Relaxed structures from a DFT study of Fe on W's site in WO3 (P21/c)

They can include metastable forms and reference structures, such as a clean host or a free molecule. Learned potentials proposed many of the starting structures, and made any amorphous part.

A periodic cell (1 Fe, 48 O and 15 W atoms, charge -4), relaxed in DD-RSH-CAM with forces of up to 0.19 eV/Å left:
64
Lattice="0 -10.3897 0 10.5708 0 0.0118 5.0934 -5.1948 7.7434" pbc="T T T"
O 4.091 -6.616 0.006
O 6.573 -3.85 0.027
O 9.318 -1.483 0.011
O 7.809 -10.443 1.742
W 6.573 -9.115 1.658
O 2.531 -5.245 1.743
W 1.286 -3.922 1.657
O 5.191 -10.304 1.757
Fe 1.28 -9.097 1.782
O 10.459 -5.116 1.756
W 6.557 -3.901 1.787
O 2.596 -10.487 1.851
O 10.425 -10.385 1.863
O 2.704 -7.817 1.932
O 10.528 -7.709 1.945
O 7.82 -5.261 1.942
O 5.149 -5.122 1.935
O 7.935 -2.642 2.023
O 5.3 -2.508 2.015
O 7.912 -7.866 2.105
O 5.341 -7.725 2.119
O 2.644 -2.695 2.111
O 10.596 -2.58 2.126
W 3.845 -11.647 2.178
W 9.279 -11.65 2.179
W 3.889 -6.581 2.192
W 9.256 -6.559 2.188
O 3.946 -11.491 3.925
O 9.114 -11.496 3.919
O 6.506 -9.339 3.856
O 11.787 -9.146 3.854
O 3.755 -6.383 3.933
O 9.309 -6.372 3.932
O 11.786 -4.156 3.862
O 6.504 -3.959 3.951
W 6.459 -8.989 5.545
O 10.242 -13.186 5.625
O 12.904 -12.847 5.611
W 11.742 -9.046 5.559
O 4.952 -8 5.62
O 7.628 -7.651 5.606
W 11.738 -3.799 5.551
O 4.901 -13.149 5.725
O 7.665 -12.793 5.74
O 10.229 -8.01 5.744
W 6.457 -14.203 5.775
O 12.9 -7.666 5.784
O 7.97 -5.105 5.846
O 10.604 -10.589 5.851
O 13.193 -10.277 5.862
O 5.277 -5.414 5.853
W 9.094 -11.605 6.036
W 14.445 -11.615 6.039
O 5.321 -10.549 6.007
O 7.926 -10.224 5.988
W 9.166 -6.419 6.039
W 14.384 -6.417 6.04
O 10.628 -5.372 6.017
O 13.196 -5.056 5.989
O 6.431 -14.234 7.558
O 11.681 -14.036 7.683
O 14.246 -11.805 7.749
O 6.398 -8.843 7.683
O 9.016 -6.673 7.746

A periodic cell (1 Fe, 48 O and 15 W atoms, charge -4, net moment 4 μB), relaxed in DD-RSH-CAM with forces of up to 0.24 eV/Å left:
64
Lattice="0 -10.3897 0 10.5708 0 0.0118 5.0934 -5.1948 7.7434" pbc="T T T"
O 4.072 -6.667 0.028
O 9.189 -6.669 0.025
O 6.582 -3.745 0.029
O 3.936 -1.499 0.027
O 9.335 -1.511 0.034
Fe 1.257 -9.062 1.643
W 6.56 -9.161 1.682
O 2.487 -5.294 1.741
W 1.281 -3.966 1.677
O 2.514 -10.55 1.778
O 7.745 -10.497 1.765
O 10.308 -10.268 1.805
O 5.107 -10.232 1.765
O 10.386 -5.021 1.762
W 6.545 -3.856 1.771
O 7.778 -5.267 1.87
O 5.111 -5.045 1.864
O 2.781 -7.861 1.978
O 10.61 -7.571 2.012
O 7.999 -2.656 2.049
O 5.353 -2.422 2.043
O 7.974 -7.907 2.117
O 2.71 -2.749 2.143
W 3.813 -11.669 2.187
W 9.307 -11.674 2.203
O 5.422 -7.646 2.159
W 3.952 -6.572 2.194
W 9.193 -6.541 2.199
O 10.689 -2.472 2.167
O 9.157 -11.456 3.923
O 3.876 -11.435 3.908
O 6.505 -9.354 3.851
O 11.785 -9.227 3.864
O 3.796 -6.328 3.908
O 9.224 -6.313 3.919
O 11.79 -4.175 3.857
O 6.509 -3.98 3.887
O 4.987 -13.067 5.648
O 10.331 -13.11 5.648
O 12.956 -12.885 5.635
W 6.47 -9.111 5.561
W 11.737 -9.129 5.566
O 5.031 -7.926 5.64
O 7.683 -7.704 5.638
W 11.755 -3.918 5.566
O 7.72 -12.852 5.684
O 10.311 -7.908 5.712
O 12.957 -7.684 5.743
W 6.442 -3.924 5.693
O 5.219 -5.342 5.842
O 10.549 -10.51 5.909
O 13.171 -10.279 5.924
O 7.907 -5.129 5.86
W 9.088 -11.721 6.046
W 14.394 -11.705 6.049
O 5.26 -10.497 5.986
O 7.891 -10.277 5.996
O 10.547 -5.307 5.991
O 13.167 -5.09 6.005
W 9.111 -6.51 6.053
W 14.374 -6.531 6.058
O 6.415 -14.133 7.524
O 11.685 -14.049 7.719
O 6.408 -8.841 7.717

A periodic cell (48 O and 16 W atoms), relaxed in HSE06 with forces of up to 0.19 eV/Å left:
64
Lattice="0 -10.3897 0 10.5708 0 0.0118 5.0934 -5.1948 7.7434" pbc="T T T"
O 3.966 -6.784 0.057
O 9.243 -6.802 0.059
O 3.961 -1.613 0.053
O 9.249 -1.593 0.064
O 2.475 -10.524 1.729
O 5.075 -10.238 1.702
O 10.355 -10.236 1.722
W 1.247 -9.188 1.66
W 6.538 -9.183 1.673
O 7.758 -5.334 1.75
O 5.069 -5.044 1.734
O 10.355 -5.041 1.712
W 1.251 -3.987 1.668
W 6.532 -3.992 1.678
O 7.762 -10.527 1.754
O 2.476 -5.329 1.751
O 5.428 -7.625 2.146
O 10.715 -7.624 2.15
W 3.923 -11.786 2.218
W 9.204 -11.791 2.224
O 2.737 -7.948 2.164
O 8.025 -7.947 2.194
W 3.919 -6.597 2.222
W 9.209 -6.591 2.226
O 8.025 -2.756 2.181
O 2.737 -2.749 2.188
O 5.428 -2.429 2.159
O 10.716 -2.427 2.151
O 6.469 -9.4 3.844
O 11.773 -9.394 3.845
O 6.488 -4.197 3.845
O 11.753 -4.204 3.849
O 3.898 -11.399 3.916
O 9.184 -11.425 3.926
O 3.892 -6.241 3.926
O 9.193 -6.217 3.926
W 6.459 -9.019 5.542
W 11.733 -9.018 5.545
W 6.449 -3.815 5.546
W 11.742 -3.825 5.548
O 4.95 -13.18 5.598
O 10.237 -13.191 5.623
O 7.642 -12.867 5.595
O 12.931 -12.871 5.579
O 4.953 -7.994 5.619
O 10.235 -7.993 5.603
O 7.645 -7.675 5.574
O 12.927 -7.679 5.603
O 10.593 -10.577 6.048
O 7.903 -10.289 6.019
O 13.186 -10.289 6.038
O 5.302 -5.376 6.044
O 7.904 -5.096 6.03
O 13.185 -5.099 6.021
W 9.13 -11.624 6.097
W 14.409 -11.612 6.105
O 5.308 -10.573 6.061
W 9.126 -6.42 6.099
W 14.415 -6.43 6.103
O 10.592 -5.379 6.068
O 6.404 -14.025 7.699
O 11.717 -14.016 7.715
O 6.429 -8.824 7.71
O 11.684 -8.835 7.718

A periodic cell (48 O and 16 W atoms), relaxed in DD-RSH-CAM with forces of up to 0.17 eV/Å left:
64
Lattice="0 -10.3897 0 10.5708 0 0.0118 5.0934 -5.1948 7.7434" pbc="T T T"
O 9.355 -6.739 0.047
O 3.913 -6.649 0.036
O 4.067 -1.553 0.041
O 9.185 -1.464 0.049
W 1.308 -9.223 1.658
W 6.425 -9.044 1.68
W 6.593 -4.03 1.678
W 1.144 -3.851 1.679
O 2.564 -10.502 1.752
O 5.137 -10.28 1.792
O 10.441 -10.278 1.756
O 7.851 -5.3 1.783
O 5.147 -5.084 1.766
O 10.425 -5.087 1.797
O 7.796 -10.433 1.857
O 2.507 -5.253 1.857
O 5.371 -7.619 2.018
O 10.65 -2.43 2.021
O 2.72 -7.904 2.115
O 8.007 -7.899 2.067
O 10.711 -7.69 2.129
O 2.717 -2.712 2.075
O 7.995 -2.697 2.14
O 5.42 -2.493 2.123
W 3.969 -11.83 2.203
W 9.072 -11.663 2.2
W 9.259 -6.634 2.212
W 3.79 -6.467 2.197
O 11.838 -9.38 3.844
O 6.458 -9.215 3.836
O 11.743 -4.026 3.844
O 3.902 -11.535 3.903
O 9.196 -11.464 3.909
O 9.196 -6.354 3.916
O 3.901 -6.285 3.909
O 6.54 -4.186 3.856
W 6.435 -8.976 5.546
O 7.697 -12.91 5.621
W 11.91 -9.154 5.552
O 12.979 -7.721 5.627
W 6.628 -3.954 5.562
W 11.721 -3.78 5.554
O 5.04 -13.177 5.67
O 10.269 -13.114 5.688
O 12.972 -12.897 5.688
O 10.332 -7.986 5.677
O 4.985 -7.92 5.69
O 7.687 -7.701 5.681
O 5.269 -10.523 5.945
O 7.84 -10.305 5.922
O 13.122 -5.114 5.929
O 10.538 -10.517 5.999
O 13.183 -10.366 5.963
O 5.246 -5.323 6.006
O 10.549 -5.33 5.954
O 7.898 -5.17 5.96
W 14.557 -11.768 6.077
W 9.097 -11.578 6.077
W 9.272 -6.578 6.069
W 14.381 -6.384 6.09
O 6.455 -14.101 7.702
O 11.665 -14.104 7.708
O 6.389 -8.911 7.708
O 11.744 -8.919 7.726

A periodic cell (1 Fe, 48 O and 15 W atoms, charge +2, net moment 2 μB), relaxed in HSE06 with forces of up to 0.44 eV/Å left:
64
Lattice="0 -10.3897 0 10.5708 0 0.0118 5.0934 -5.1948 7.7434" pbc="T T T"
O 4.156 -1.579 0.029
O 9.134 -1.474 0.027
O 9.474 -6.859 0.051
O 3.755 -6.752 0.066
O 2.17 -9.635 0.395
O 2.258 -10.485 1.239
O 7.743 -5.366 1.444
O 5.051 -5.003 1.635
W 6.548 -4.061 1.614
O 5.008 -10.225 1.73
O 10.328 -10.135 1.682
W 6.405 -8.992 1.675
W 1.113 -3.773 1.654
O 7.734 -10.465 1.836
O 2.385 -5.258 1.837
O 10.281 -4.89 1.765
O 5.351 -7.566 1.997
O 2.775 -2.638 1.987
O 10.727 -2.21 1.992
O 8.004 -7.898 2.087
W 9.024 -11.694 2.22
W 3.693 -6.48 2.192
W 9.161 -6.514 2.202
O 8.05 -2.8 2.151
W 4.132 -1.479 2.203
O 2.721 -7.97 2.287
O 10.701 -7.419 2.323
Fe 11.646 -8.926 2.447
O 5.545 -2.485 2.389
O 6.611 -4.432 3.683
O 6.422 -9.231 3.792
O 11.739 -3.936 3.794
O 3.817 -11.418 3.856
O 9.154 -11.443 3.937
O 3.925 -6.161 3.893
O 8.995 -6.146 3.888
O 11.8 -9.702 4.066
W 6.616 -4.021 5.359
W 6.41 -8.952 5.517
O 10.292 -7.971 5.524
W 11.697 -3.735 5.525
O 5.043 -13.231 5.563
O 7.6 -12.943 5.568
O 4.948 -7.885 5.634
O 7.664 -7.665 5.639
O 12.956 -7.688 5.56
O 10.215 -13.102 5.672
O 12.943 -12.81 5.672
W 11.953 -9.15 5.765
O 5.264 -10.537 5.927
O 7.807 -10.287 5.932
O 10.576 -5.322 5.896
O 13.143 -5.042 5.911
W 9.288 -6.579 6.025
O 7.896 -5.132 5.976
W 4.012 -11.813 6.067
W 9.063 -11.563 6.113
W 14.386 -6.333 6.077
O 5.301 -5.268 6.107
O 10.496 -10.511 6.221
O 13.223 -10.304 6.216
O 11.656 -14.057 7.694
O 6.356 -8.841 7.671
O 11.627 -8.644 7.701

A periodic cell (1 Fe, 48 O and 15 W atoms, charge +1, net moment 7 μB), relaxed in HSE06 with forces of up to 0.44 eV/Å left:
64
Lattice="0 -10.3897 0 10.5708 0 0.0118 5.0934 -5.1948 7.7434" pbc="T T T"
O 9.309 -6.801 0.025
O 4.045 -1.568 0.038
O 3.799 -6.744 0.073
O 2.347 -9.747 0.628
O 10.307 -10.225 1.58
O 7.731 -5.36 1.554
O 5.057 -4.962 1.598
W 6.562 -4.013 1.59
O 2.413 -10.541 1.658
O 5.047 -10.21 1.713
W 6.418 -9.006 1.675
O 10.287 -4.93 1.724
W 1.129 -3.825 1.656
O 7.751 -10.459 1.809
O 2.4 -5.245 1.813
O 5.389 -7.535 2.042
O 10.712 -2.261 2.039
O 7.999 -7.911 2.141
O 10.681 -7.513 2.089
O 2.769 -2.699 2.086
W 4.051 -11.84 2.185
W 9.052 -11.698 2.222
Fe 11.766 -8.982 2.196
W 9.181 -6.551 2.184
W 3.774 -6.442 2.214
O 8.047 -2.796 2.176
O 5.524 -2.429 2.221
O 2.772 -7.877 2.359
O 6.501 -4.328 3.707
O 6.419 -9.28 3.806
O 11.691 -4.03 3.811
O 3.878 -11.427 3.875
O 9.142 -11.421 3.937
O 9.135 -6.201 3.889
O 3.974 -6.068 3.909
O 11.702 -9.584 3.972
W 6.571 -4 5.395
W 6.41 -8.955 5.52
O 12.936 -7.655 5.485
W 11.688 -3.744 5.53
O 5.002 -13.227 5.641
O 7.57 -12.925 5.617
O 12.911 -12.81 5.599
O 10.256 -7.978 5.601
O 4.933 -7.899 5.606
O 7.641 -7.653 5.599
O 10.189 -13.123 5.659
W 11.909 -9.115 5.651
O 7.878 -5.13 5.901
O 13.137 -5.038 5.949
O 5.269 -10.537 5.98
O 7.817 -10.272 5.963
W 9.254 -6.553 6.043
O 10.568 -5.329 5.984
W 14.539 -11.768 6.056
W 9.063 -11.569 6.119
O 13.207 -10.284 6.068
W 14.372 -6.349 6.077
O 10.51 -10.526 6.172
O 5.29 -5.282 6.151
O 11.671 -14.003 7.697
O 6.365 -8.804 7.679
O 11.715 -8.683 7.664
O 14.198 -6.75 7.751

A periodic cell (1 Fe, 48 O and 15 W atoms, charge -1, net moment 3 μB), relaxed in HSE06 with forces of up to 0.28 eV/Å left:
64
Lattice="0 -10.3897 0 10.5708 0 0.0118 5.0934 -5.1948 7.7434" pbc="T T T"
O 9.12 -6.662 0.048
O 3.922 -1.59 0.021
O 1.458 -8.801 0.144
O 3.969 -6.776 0.051
O 10.343 -10.293 1.565
O 5.047 -5.023 1.635
W 6.484 -3.935 1.598
O 7.885 -10.438 1.741
O 5.172 -10.256 1.7
Fe 1.326 -9.08 1.743
W 6.557 -9.12 1.669
O 2.444 -5.342 1.736
O 10.345 -4.96 1.711
W 1.275 -3.956 1.657
O 2.545 -10.562 1.801
O 7.722 -5.259 1.828
O 5.436 -2.422 2.019
O 5.443 -7.614 2.129
O 10.64 -7.569 2.072
O 10.737 -2.347 2.094
W 9.172 -11.79 2.225
W 3.848 -11.721 2.198
O 7.994 -7.886 2.211
W 3.921 -6.569 2.226
W 9.216 -6.541 2.224
O 2.759 -2.794 2.209
O 7.995 -2.736 2.192
O 2.792 -7.903 2.253
O 11.676 -9.363 3.747
O 6.483 -9.407 3.84
O 11.729 -4.181 3.84
O 3.998 -11.48 3.93
O 9.181 -11.442 3.931
O 9.228 -6.19 3.947
O 3.972 -6.146 3.926
O 6.366 -4.138 3.896
W 6.474 -9.017 5.535
W 11.752 -9.026 5.456
O 7.639 -7.661 5.541
O 12.912 -7.656 5.465
W 11.751 -3.821 5.543
O 10.222 -13.197 5.639
O 7.616 -12.868 5.627
O 12.918 -12.855 5.555
O 4.952 -7.986 5.594
O 10.228 -7.993 5.625
W 6.455 -3.854 5.594
O 4.941 -13.197 5.803
O 13.18 -10.273 5.861
O 10.581 -10.573 6.01
O 7.896 -10.285 6.006
O 7.888 -5.092 5.992
O 13.178 -5.088 5.994
W 9.131 -11.634 6.089
W 14.425 -11.615 6.08
O 5.298 -10.548 6.078
W 9.154 -6.435 6.066
W 14.408 -6.444 6.074
O 5.294 -5.379 6.145
O 10.596 -5.365 6.088
O 11.761 -8.853 7.626
O 11.742 -13.985 7.703
O 6.458 -8.798 7.692
O 14.241 -6.868 7.749

A periodic cell (1 Fe, 48 O and 15 W atoms, charge -2, net moment 6 μB), relaxed in HSE06 with forces of up to 0.24 eV/Å left:
64
Lattice="0 -10.3897 0 10.5708 0 0.0118 5.0934 -5.1948 7.7434" pbc="T T T"
O 9.238 -6.777 0.019
O 4.047 -6.744 0.035
O 3.961 -1.599 0.005
O 9.293 -1.599 0.013
O 2.478 -10.632 1.727
O 7.706 -10.552 1.729
O 10.261 -10.257 1.723
O 5.058 -10.206 1.725
W 6.548 -9.192 1.664
O 2.452 -5.363 1.702
O 7.734 -5.3 1.722
O 5.078 -4.998 1.749
O 10.349 -5.004 1.715
W 1.276 -3.991 1.664
W 6.539 -3.873 1.664
Fe 1.239 -9.121 1.871
O 2.809 -7.924 2.085
O 8.047 -2.722 2.076
O 5.431 -2.397 2.083
W 3.803 -11.715 2.192
W 9.305 -11.712 2.207
O 8.008 -7.951 2.163
O 5.465 -7.605 2.173
O 10.652 -7.549 2.171
W 3.961 -6.582 2.204
W 9.178 -6.561 2.215
O 2.778 -2.833 2.193
O 10.749 -2.446 2.198
O 6.532 -4.124 3.842
O 3.874 -11.398 3.923
O 9.157 -11.437 3.941
O 6.5 -9.401 3.852
O 11.81 -9.394 3.886
O 3.886 -6.217 3.926
O 9.134 -6.186 3.931
O 11.786 -4.225 3.867
W 6.458 -9.009 5.548
O 4.902 -13.19 5.553
O 10.205 -13.208 5.596
O 12.879 -12.818 5.583
W 11.75 -8.99 5.571
O 4.941 -7.997 5.585
O 10.215 -7.993 5.576
O 7.614 -7.639 5.575
O 12.907 -7.607 5.601
W 6.443 -3.803 5.555
W 11.736 -3.814 5.558
O 7.596 -12.816 5.69
O 5.341 -10.586 6.039
O 10.633 -10.588 6.006
O 7.946 -10.24 6.028
O 13.23 -10.233 6.026
O 5.344 -5.369 6.032
O 10.631 -5.396 6.046
O 7.939 -5.049 5.99
O 13.233 -5.035 6.041
W 9.148 -11.602 6.067
W 14.421 -11.611 6.062
W 9.133 -6.408 6.053
W 14.419 -6.408 6.064
O 6.341 -14.025 7.638
O 11.686 -14.011 7.693
O 6.414 -8.807 7.696
O 11.665 -8.813 7.661

A periodic cell (1 Fe, 48 O and 15 W atoms, charge +2, net moment 4 μB), relaxed in DD-RSH-CAM with forces of up to 0.23 eV/Å left:
64
Lattice="0 -10.3897 0 10.5708 0 0.0118 5.0934 -5.1948 7.7434" pbc="T T T"
O 9.462 -6.793 0.047
O 4.19 -1.535 0.02
O 9.117 -1.399 0.024
O 3.744 -6.676 0.058
O 2.059 -9.53 0.302
O 2.269 -10.365 1.096
O 7.77 -5.333 1.475
W 6.548 -4.069 1.617
O 10.336 -10.152 1.722
W 6.413 -9.003 1.686
O 5.091 -5.05 1.673
W 1.112 -3.78 1.671
O 5.011 -10.244 1.789
O 10.31 -4.901 1.823
O 7.751 -10.444 1.908
O 5.323 -7.605 1.948
O 2.434 -5.201 1.909
O 2.73 -2.537 1.936
O 10.684 -2.238 1.95
O 7.968 -7.872 2.05
O 8.013 -2.774 2.099
W 4.141 -11.867 2.216
W 9.02 -11.707 2.22
O 2.693 -7.927 2.229
O 10.655 -7.438 2.23
W 3.703 -6.474 2.189
W 9.146 -6.516 2.196
O 5.507 -2.528 2.347
Fe 11.654 -8.896 2.456
O 6.614 -4.37 3.687
O 6.406 -9.159 3.817
O 11.732 -3.858 3.812
O 3.836 -11.491 3.876
O 9.164 -11.523 3.928
O 3.942 -6.245 3.884
O 9.005 -6.215 3.88
O 11.832 -9.66 4.074
W 6.627 -4.038 5.366
W 6.418 -8.95 5.535
O 10.334 -7.942 5.549
W 11.704 -3.734 5.535
O 5.104 -13.2 5.633
O 7.652 -13.005 5.613
O 12.995 -7.737 5.619
O 10.265 -13.075 5.741
O 12.987 -12.869 5.726
O 4.994 -7.86 5.71
O 7.705 -7.723 5.702
W 11.958 -9.17 5.774
O 13.119 -5.09 5.844
O 5.228 -10.507 5.905
O 7.774 -10.342 5.866
O 10.543 -5.292 5.857
O 7.861 -5.198 5.935
W 9.303 -6.583 6.03
W 4.027 -11.814 6.071
W 9.054 -11.567 6.106
W 14.377 -6.339 6.08
O 5.269 -5.25 6.059
O 10.457 -10.487 6.166
O 13.184 -10.352 6.203
O 11.663 -14.146 7.719
O 6.368 -8.92 7.703
O 11.606 -8.705 7.704

A periodic cell (1 Fe, 48 O and 15 W atoms, charge +1, net moment 5 μB), relaxed in DD-RSH-CAM with forces of up to 0.23 eV/Å left:
64
Lattice="0 -10.3897 0 10.5708 0 0.0118 5.0934 -5.1948 7.7434" pbc="T T T"
O 9.314 -6.717 0.022
O 4.048 -1.5 0.035
O 3.793 -6.668 0.056
O 2.339 -9.821 0.62
O 10.344 -10.251 1.604
O 7.774 -5.317 1.613
O 5.099 -5.019 1.634
W 6.561 -4.028 1.595
O 2.488 -10.465 1.716
W 6.435 -9.018 1.678
W 1.14 -3.832 1.664
O 5.11 -10.255 1.768
O 10.333 -4.955 1.787
O 7.806 -10.421 1.866
O 2.448 -5.193 1.866
O 5.346 -7.59 1.987
O 10.636 -7.547 2.047
O 2.734 -2.649 2.033
O 10.679 -2.283 1.992
O 7.967 -7.869 2.093
O 8 -2.756 2.125
W 4.05 -11.843 2.182
W 9.049 -11.716 2.219
Fe 11.762 -8.992 2.177
W 9.189 -6.554 2.194
W 3.777 -6.452 2.203
O 5.476 -2.479 2.163
O 2.716 -7.834 2.261
O 6.49 -4.254 3.714
O 6.417 -9.199 3.82
O 11.688 -3.949 3.825
O 3.884 -11.494 3.869
O 9.155 -11.496 3.925
O 9.137 -6.265 3.893
O 3.981 -6.159 3.897
O 11.671 -9.495 3.969
W 6.572 -3.994 5.397
W 6.413 -8.95 5.529
O 12.973 -7.704 5.538
W 11.691 -3.74 5.537
O 5.054 -13.176 5.702
O 10.243 -13.08 5.718
O 7.618 -12.971 5.653
O 12.96 -12.867 5.658
W 11.902 -9.12 5.655
O 4.979 -7.859 5.668
O 10.295 -7.928 5.659
O 7.679 -7.701 5.665
O 5.215 -10.489 5.934
O 7.77 -10.325 5.898
O 10.514 -5.28 5.941
O 7.824 -5.177 5.867
O 13.098 -5.089 5.882
O 13.148 -10.338 6.012
W 14.541 -11.758 6.062
W 9.052 -11.564 6.103
O 10.456 -10.483 6.116
W 9.25 -6.54 6.05
W 14.365 -6.346 6.073
O 5.243 -5.239 6.111
O 11.682 -14.085 7.711
O 6.367 -8.881 7.696
O 11.708 -8.763 7.663
O 14.184 -6.682 7.743

A periodic cell (1 Fe, 48 O and 15 W atoms, charge -2, net moment 4 μB), relaxed in DD-RSH-CAM with forces of up to 0.14 eV/Å left:
64
Lattice="0 -10.3897 0 10.5708 0 0.0118 5.0934 -5.1948 7.7434" pbc="T T T"
O 4.047 -6.669 0.028
O 9.239 -6.705 0.011
O 9.297 -1.528 0.011
W 6.549 -9.195 1.668
W 1.272 -3.997 1.664
W 6.539 -3.876 1.657
O 2.528 -10.573 1.785
O 7.746 -10.502 1.794
O 10.301 -10.306 1.788
O 5.106 -10.246 1.765
O 2.5 -5.305 1.764
O 7.778 -5.25 1.777
O 10.395 -5.051 1.758
O 5.13 -5.037 1.797
Fe 1.242 -9.112 1.871
O 2.774 -7.866 2.043
O 8 -2.673 2.017
O 5.389 -2.438 2.026
O 7.959 -7.897 2.107
O 5.42 -7.645 2.124
O 10.595 -7.595 2.116
O 2.73 -2.775 2.132
W 3.809 -11.711 2.192
W 9.3 -11.719 2.212
W 3.958 -6.584 2.204
W 9.173 -6.565 2.209
O 10.699 -2.493 2.151
O 6.526 -4.045 3.839
O 3.885 -11.473 3.918
O 9.152 -11.519 3.941
O 6.492 -9.328 3.857
O 11.8 -9.302 3.89
O 3.893 -6.284 3.926
O 9.141 -6.261 3.924
O 11.782 -4.153 3.872
W 6.451 -3.804 5.546
O 10.252 -13.169 5.647
O 4.953 -13.149 5.604
O 12.925 -12.87 5.637
W 6.46 -9.009 5.551
W 11.753 -8.991 5.579
O 4.987 -7.956 5.634
O 10.258 -7.952 5.632
O 7.659 -7.693 5.63
W 11.741 -3.813 5.563
O 7.64 -12.874 5.747
O 12.952 -7.66 5.662
O 7.89 -5.102 5.922
O 5.294 -10.544 5.992
O 10.58 -10.547 5.953
O 7.896 -10.296 5.974
O 13.183 -10.287 5.964
W 9.127 -6.406 6.047
O 10.581 -5.354 5.997
O 5.301 -5.324 5.989
O 13.189 -5.088 5.992
W 9.14 -11.602 6.065
W 14.419 -11.609 6.057
W 14.419 -6.405 6.063
O 6.374 -14.092 7.645
O 11.688 -14.087 7.697
O 6.41 -8.88 7.699
O 11.667 -8.895 7.664
O 9.05 -6.713 7.743
